At the r2SCAN+D3(BJ) level, SiS (space group Cmc2_1) (+2.25% strain applied along the [100] axis) shows a volume of 22 Å³ per atom.

According to HSE06, Sn4Cd2S3Te3 (space group P3m1) (remark: doubtful) has a calculated smallest direct gap of 0.741 eV.

At the PBEsol level, spinel CdAl2O4 (space group Fd-3m) (at 4 GPa) shows a Poisson's ratio (Hill average) of 0.349, a longitudinal speed of sound in a polycrystal of 7.486 km/s, a transverse speed of sound in a polycrystal of 3.605 km/s and an elastic Debye temperature of 553.7 K.

At the r2SCAN level, Ba5SrTi4O14 (barium strontium titanium oxide) (space group Amm2) (4.5 GPa) shows a longest distance from Ba to its first shell of neighbours of 2.836 Å and a change in volume of -3.031 %.

At the RPA@r2SCAN level, AgAuNiBi intermetallic (space group P3m1) (remark: doubtful: it includes the strain energy of another functional's geometry) shows a formation energy of 0.3 eV per atom.

According to MVS, Ti2NbWC3 (titanium niobium tungsten carbide) (space group Cm) has a calculated band gap of 0.0 eV.

At the PBEsol level, 2H-YCuO2 (space group P63/mmc) (+1.2% biaxial strain in the (10-10) plane) (remark: doubtful) shows a hole mass (harmonic mean over directions) of 1.666 m_e.

At the SCAN level, CdB2O4 (space group Cccm) shows an electron effective mass of 0.50 electron masses.

According to PBEsol, MnRh3Al2 intermetallic (space group P4/mmm) (remark: not the ground state; doubtful) has a magnetocrystalline anisotropy (positive for an easy axis) of 0.020 meV/atom and a magnetocrystalline anisotropy per volume (positive for an easy axis) of 0.240 MJ/m³.

At the r2SCAN+rVV10 level, TiMoSe4 (titanium molybdenum selenide) (space group Cmm2) (in the unit cell of WMoSe4) shows a density of states within about 0.2 eV of the Fermi level of 0.517 states/eV per atom.

According to r2SCAN, polar orthorhombic HfO2 (space group Pca2_1) (-0.75% strain applied along the [001] axis) has a volume of 11 Å³ per atom. In experiments on unstrained HfO2 (P21/c), the volume is 11.53 Å³/atom (diffraction).

At the PET-OMat-S (machine-learned potential) level, YZrN2 (space group P4/mmm) shows a volume of 13 Å³ per atom.

According to PBEsol, Ti4GaS8 (space group F-43m) has a density of states within about 0.4 eV of the Fermi level of 0.609 states/eV per atom, a shear modulus (Hill average) of 31.44 GPa, a Young's modulus (Hill average) of 82.11 GPa, an elastic constant C11 of 112.3 GPa, an elastic constant C12 of 49.46 GPa and an elastic constant C44 of 31.44 GPa.

According to PBEsol+DMFT, FeSeO (space group P2_1/c) (+1.2% equibiaxial strain in (100)) (remark: doubtful: the run may have ended in a false, metastable or unconverged electronic or spin state) has a largest lasting moment of a d shell in the paramagnet of 0.595 μB and a largest instantaneous moment of a d shell of 1.502 μB.

According to r2SCAN, Pt7In3 (space group C2/m) (at 5 GPa) has a longest distance from Pt to its first shell of neighbours of 2.920 Å and a change in volume of -2.290 %.

According to r2SCAN, AuCu3Sn4 intermetallic (space group P-3m1) has a lattice constant a of 4.197 Å, a lattice constant c of 10.31 Å, a density of 9.110 g/cm³, a mean distance to the nearest neighbour of 2.620 Å, a shortest distance from Sn to its first shell of neighbours of 2.703 Å and a longest distance from Sn to its first shell of neighbours of 2.835 Å.

According to r2SCAN, BaYPdNiO5 (space group P4mm) (in the unit cell of BaYCuNiO5) has a mean distance to the nearest neighbour of 2.064 Å and a mean distance from the Pd site to its 5 nearest neighbours of 2.002 Å.

According to r2SCAN, NaCuCdS2 (sodium copper cadmium sulfide) (space group P3m1) has a volume of 20 Å³ per atom.

At the TM level, MnSi2 (space group P4/mmm) shows a formation energy of -0.2 eV per atom.

According to r2SCAN, ScInGaAlAs4 (space group Pm) has an electron effective mass of 0.12 electron masses.

At the PET-OMat-S (machine-learned potential) level, MgLa3N (magnesium lanthanum nitride) (space group Pmmm) (-2% equibiaxial strain in (010)) shows an energy relative to the unstrained cell of 5.381 meV/atom and a mean in-plane stress, positive in tension of -1.519 GPa.

At the LDA level, tetragonal KMnF3 (space group I4/mcm) (remark: not the ground state) shows a largest spin moment on one atom of 4.426 μB, a magnetocrystalline anisotropy (positive for an easy axis) of -0.001 meV/atom, a magnetocrystalline anisotropy per volume (positive for an easy axis) of -0.016 MJ/m³ and an orbital moment of the most magnetic element of 0.004 μB. In experiments on KMnF3 (Pnma), the ordered moment is 4.8 μB (for Mn, 10 K, neutron powder diffraction).

According to SevenNet-l3i5 (machine-learned potential), NiCu6 intermetallic (space group C2/m) has a volume of 12 Å³ per atom.

According to HSE06, CsKMoOF5 (space group Imm2) (-1% equibiaxial strain in (010)) has a longest distance from Cs to its first shell of neighbours of 3.316 Å and a strain normal to the (010) plane of 0.651 %.